HSE06 run on Na2Se in Fdd2, orthorhombic finished: calculated band gap = 2.5 eV
r2SCAN+rVV10 run on PtMnTe4 in P2/m, monoclinic (remark: not the ground state) finished: calculated band gap = 0.0 eV
PBEsol+SOC run on TiTaNbIr in F-43m, cubic finished: calculated band gap = 0.0 eV
PBE0 run on gurimite (Ba3V2O8), -1.5% uniaxial strain along [1-100] finished: calculated band gap = 6.1 eV; vs measured: unstrained Ba3V2O8 (R-3m): band gap 3.8 eV (powder, diffuse reflectance)
r2SCAN+D3(BJ) run on HgCdSTe in R3m, rhombohedral finished: calculated band gap = 0.0 eV
AM05 run on InAlPSb in Pmm2, orthorhombic, at 1 GPa finished: calculated band gap = 0.4 eV
vdW-DF run on TaSi in P-6m2, hexagonal finished: calculated band gap = 0.0 eV
LDA run on MgNi2In in P63/mmc, hexagonal finished: calculated band gap = 0.0 eV